Cd2Pd (P-3m1, #164) | r2SCAN | computed band-gap energy: 0.00 eV
LaRuP (P4/nmm) | HSE06 | computed band-gap energy: 0.00 eV
calcium carbodiimide (CaCN2) (P63/mmc, #194) | revM06 | computed band-gap energy: 6.14 eV
monoclinic zirconium(IV) oxide (P21/c, #14), -2.4% uniaxial strain along [010] | HSE06 | computed band-gap energy: 5.39 eV [experiment: unstrained ZrO2 (P21/c): band gap = 5.3 eV]
NiPt2Co (P4/mmm, #123) | HISS | computed band-gap energy: 0.00 eV
Th3P4-type trihafnium tetranitride, +3% uniaxial strain along [110], other dimensions held | LC-ωPBE | computed band-gap energy: 6.78 eV [experiment: unstrained Hf3N4 (I-43d): band gap = 1.8 eV (at an unstated temperature, by x-ray absorption and emission)]
Ga2ZnMgSr (I-4m2, #119), at 2 GPa | HISS | computed band-gap energy: 0.00 eV
chalcopyrite MgSiP2 (I-42d) | r2SCAN | computed band-gap energy: 1.62 eV [experiment: band gap = 2.34 eV (chalcopyrite, UV-vis-NIR transmittance)]